DFT results

With PBE+D3(BJ), we obtain for the Ga3P2As (010) surface (space group Cm) (5.8 Å film) an ionization energy of 5.3 eV.
With BLYP, we obtain for the SiGe2N4 (010) surface (space group P2_1/m) (7.6 Å film) an ionization energy of 5.7 eV.
Calculations on the (11-20) face of aluminum monoxycarbide (Al2CO) (space group R3m) (6.5 Å film) with PBE yield an ionization energy of 5.0 eV.
Calculations on the (100) surface of TaNbO5 (space group Pmn21) (5.8 Å film) with PBE yield an ionization energy of 6.2 eV.
With PBEsol, we obtain for a (110) film of ScPdSb (about 9 Å thick (on the ordered crystal's own axes)) an ionization energy of 3.9 eV.
Calculations on a sheet of W2MoS4Se2 (space group Cm) (1 layer) with HSE06@PBE yield an ionization energy of 5.7 eV.
Calculations on the CsGeBr2Cl (010) surface (space group Cm) (16.0 Å film) with rSCAN yield an ionization energy of 5.9 eV.
Calculations on the RbBiO2 (001) surface (space group C2/c) (10.1 Å film) with PBE yield an ionization energy of 4.3 eV.
Calculations on the (100) face of thallium gallium diselenide (TlGaSe2) (space group I4/mcm) (11.7 Å film) with PBE yield an ionization energy of 5.4 eV.
Calculations on the Na3Cu2F5 (110) surface (space group I4/mmm) (4.8 Å film) with PBE+U+D3(BJ) yield an ionization energy of 4.5 eV.
Calculations on the (010) face of tantalum(V) oxide (Ta2O5) (space group Pmmn) (19.5 Å film) with PBEsol yield an ionization energy of 5.6 eV.
Calculations on the H2Cd2O2BrCl (11-20) surface (space group P3m1) (3.7 Å film) with HSE06 yield an ionization energy of 8.3 eV.
Calculations on the (11-20) face of indium(III) nitride (InN) (3.5 Å film) with LDA yield an ionization energy of 5.8 eV.
With LDA, we obtain for the TiSiC2 (10-10) surface (space group P6_3mc) (13.8 Å film) an ionization energy of 3.6 eV.
With SCAN, we obtain for the (111) surface of CaCl2 (space group Fm-3m) (15.3 Å film) an ionization energy of 7.7 eV.
Calculations on a (101) film of bismuth oxytelluride (Bi2O2Te) (about 8 Å thick (on the ordered crystal's own axes), with La for the outermost Bi) with PBEsol yield an ionization energy of 2.4 eV.
Calculations on a sheet of Zn2PBr (space group P3m1) (2 layers) with HSE06 yield an ionization energy of 4.4 eV.
With LDA, we obtain for a sheet of boron nitride (BN) (space group P-6m2) (3 layers) an ionization energy of 6.0 eV.
Calculations on the CdZnS2 (11-20) surface (space group P3m1) (7.9 Å film) with PBE+D3(BJ) yield an ionization energy of 6.1 eV.
Calculations on the LiC (010) surface (space group Immm) (12.1 Å film) with PBEsol+D3 yield an ionization energy of 6.1 eV.
With HSE06@PBE, we obtain for a sheet of Sb6SSe4Te4 (space group Cm) (2 layers) (remark: doubtful) an ionization energy of 5.4 eV.
With PBE, we obtain for a (110) film of cesium hexabromoplatinate (Cs2PtBr6) (about 8 Å thick (on the ordered crystal's own axes), with I for the outermost Br) an ionization energy of 5.7 eV.
Calculations on the (100) face of zirconium titanate (ZrTiO4) (space group Pmn2_1) (3.9 Å film) with HSE06 yield an ionization energy of 8.7 eV.
Calculations on the CuPt-ordered In2SbAs (11-20) surface (4.4 Å film) with LDA yield an ionization energy of 5.1 eV.
Calculations on a sheet of ZrSnS4 with RPBE yield an ionization energy of 6.4 eV.
With PBE, we obtain for the CoNbO4 (100) surface (space group C2/m) (11.5 Å film) an ionization energy of 6.8 eV.
Calculations on a neutral S-on-Te antisite in a sheet of Y2Te2S (35-atom cell) with HSE06@PBE yield an ionization energy of 6.2 eV.
Calculations on the (010) face of digold trioxide (Au2O3) (space group Fdd2) (12.8 Å film) with LDA yield an ionization energy of 6.9 eV.
Calculations on a neutral missing S atom in a sheet of molybdenum(IV) sulfide (MoS2) (36-atom cell) with AM05 yield an ionization energy of 5.7 eV.
Calculations on a sheet of H2CuSO5 (space group P-1) (2 layers) with PBE+D3(BJ) yield an ionization energy of 7.0 eV.
With PBE, we obtain for the CuPt-ordered InAlP2 (11-20) surface (6.1 Å film) an ionization energy of 5.4 eV.
With r2SCAN+rVV10, we obtain for a sheet of zirconium(IV) sulfide (ZrS2) (space group P6_3mc) (1 layer) an ionization energy of 6.7 eV. In experiments on ZrS2 (P-3m1), the ionisation energy is 6.9 eV (single crystal, (001) face, photoemission threshold).